[GGA-PBEsol] rhombohedral Mo₂CoNiSi₂ (R3m, no. 160): formation energy per atom = -0.1 eV atom⁻¹
[GGA-PBEsol] ZnIn2GeN4 (I-42m), (100) surface, 7.1 Å film: surface formation energy = 2.5 J/m^2
[SevenNet-0 (machine-learned potential)] cubic UNi₄Al (F4̄3m, no. 216), neutral antisite Ni on the Al sublattice, 24-site supercell, all Δμ = 0 relative to the elemental phases: defect formation enthalpy ΔHf = 0.3 eV
[HSE06 hybrid DFT] monoclinic Ag₄AlGa₃S₈ (C2, no. 5): formation energy per atom = -0.7 eV atom⁻¹
[r2SCAN meta-GGA] monoclinic AgGaSTe (Cc, no. 9): length of lattice vector a = 8.563 Å, b-axis length = 8.593 Å, lattice constant c = 6.907 Å
[r2SCAN meta-GGA] rhombohedral Ba₄SSe₃ (R3̄m, no. 166): formation energy per atom = -2.4 eV atom⁻¹
[r2SCAN meta-GGA] tetragonal Hf₂PdNi₉ (P4/mmm, no. 123), neutral missing Pd atom, 48-atom supercell: electronic density of states near the Fermi level (within about 0.4 eV) = 0.761 states/eV per atom, spin polarisation of the electronic states near the Fermi level = -48.40 %, maximum local spin moment = 0.824 μ_B
[DFT-LDA] cubic antiperovskite Sr₃SnO: longitudinal acoustic velocity (polycrystalline average) = 4.691 km/s, transverse acoustic velocity vT in polycrystalline form = 2.896 km/s, Debye temperature from elastic wave velocities = 323.6 K
[r2SCAN meta-GGA] GeSe2 (I-42d): length of lattice vector a = 5.958 Å, lattice constant c = 9.535 Å [measured: a = 5.731, c = 9.691 Å (powder X-ray diffraction)]
[HISS] tetragonal Ti₄NO (I4₁md, no. 109), (100)-oriented surface, thickness t = 10.4 Å: electronic density of states near the Fermi level (within about 0.2 eV) = 0.490 states/eV per atom
[GGA-PBEsol] HfTa₂TiSe₈, substitutional I impurity at the Se site (site 1 of 8) in a sheet, substituted fraction x = 1/32: electronic density of states near the Fermi level (within about 0.4 eV) = 0.355 states/eV per atom
[PET-OMat-S (machine-learned potential)] Cu3Au-type Ni₃Sn, substitutional Fe impurity at the Ni site, substituted fraction x = 1/24: energy of substitution = 0.6 eV
[mBEEF] CaYAgS3 (P21/m): conduction-band effective mass = 0.60 m₀
[r2SCAN meta-GGA] triclinic SrPt₂In₂ (P1̄, no. 2), substitutional Pb impurity at the In site (4-fold site), substituted fraction x = 1/12: electronic density of states near the Fermi level (within about 0.4 eV) = 0.443 states/eV per atom
[HSEsol] orthorhombic Sc₂InN (Cmcm, no. 63): electronic density of states near the Fermi level (within about 0.4 eV) = 0.448 states/eV per atom
[TPSS] NaBeP (P-6m2), Al substituting for Be, 1 in 12: computed largest eigenvalue gap in the neighborhood of the Fermi level = 0.652 eV, computed gap between the highest occupied and lowest unoccupied levels = 0.000 eV
[PET-MAD-S 1.6 (machine-learned potential)] rhombohedral Ti₁₃Mo₁₃Si₂C₂₄ (R3, no. 146), two dopants in close proximity (remark: doubtful: the cells may differ in a second way, such as a distortion that only some of them made, so their differences needn't come from the stated change): defect pairing energy (negative when pairing is favourable) = -2.966 eV
[DFT-LDA] Mn3Fe4 (C2/m), (110) surface, 7.6 Å film: electronic density of states near the Fermi level (within about 0.2 eV) = 1.675 states/eV per atom, spin polarisation of the electronic states near the Fermi level = 18.71 %, maximum local spin moment = 2.241 μ_B
[PET-MAD-S 1.6 (machine-learned potential)] triclinic MgZrZnSn (P1̄, no. 2): average volume per atom = 20 Å³/atom
[HISS] tetragonal RuNbO₄ (I4₁md, no. 109), (110)-oriented surface, thickness t = 7.2 Å (remark: doubtful): computed band gap = 2.1 eV
[SCAN] orthorhombic Si₂GeSn (Pmm2, no. 25), neutral missing Sn atom, 32-atom supercell at +1.5% (001) epitaxial strain ({001} in tetragonal indexing), pure-element chemical potentials (remark: doubtful: it includes the strain energy of another functional's geometry): defect formation enthalpy ΔHf = 3.1 eV
[HSE06 hybrid DFT] rhombohedral Mg₄SeTe₃ (R3m, no. 160), (112̄0)-oriented surface, thickness t = 6.7 Å: computed lowest direct band-gap energy E_dir = 3.164 eV
[r2SCAN meta-GGA] tetragonal RuCu₃Al₄ (P4/mmm, no. 123), neutral missing Cu atom (site 2 of 3), 32-atom supercell: avg. 1NN radial relaxation around the defect (+ outward, − inward) = -0.112 Å, largest atomic shift in the host crystal = 0.116 Å
[vdW-DF-cx] Hf2Zr2TiN5 (I4mm), (110) surface, 4.5 Å film: work function Φ = 2.2 eV
[r²SCAN+SOC] ZrCuGa (Pnma), (100) surface, 9.7 Å film: electronic density of states near the Fermi level (within about 0.2 eV) = 0.863 states/eV per atom
[r2SCAN meta-GGA] tetragonal SnGeSi₂O₈ (P4̄, no. 81): computed largest eigenvalue gap in the neighborhood of the Fermi level = 4.470 eV, computed gap between the highest occupied and lowest unoccupied levels = 4.470 eV
[MACE-MPA-0 (machine-learned potential)] monoclinic Sc₄OsCl₄ (C2/c, no. 15): average volume per atom = 22 Å³/atom
[MGGAC] tetragonal BaZrO₃ (I4/mcm, no. 140), substitutional Cr impurity at the Zr site, substituted fraction x = 1/8: net μ_spin per cell = 1.995 μ_B, maximum local spin moment = 2.096 μ_B
[HSE06 hybrid DFT] orthorhombic Sc₆NiZn₅ (Cmmm, no. 65), (010)-oriented surface, thickness t = 6.9 Å: work function Φ = 4.0 eV
[r2SCAN meta-GGA] tetragonal LaPtAlSi₂ (I4mm, no. 107), (100)-oriented surface, thickness t = 10.9 Å: work function Φ = 3.8 eV
[r²SCAN+D3(BJ)-ATM] monoclinic LuVO₄ (C2/c, no. 15), substitutional Rh impurity at the vanadium site, substituted fraction x = 1/4: computed gap between the highest occupied and lowest unoccupied levels = 0.443 eV
[DD-RSH-CAM] BaBOF3 (P21/c), Ni substituting for B, 1 in 8 (remark: doubtful): computed largest eigenvalue gap in the neighborhood of the Fermi level = 8.287 eV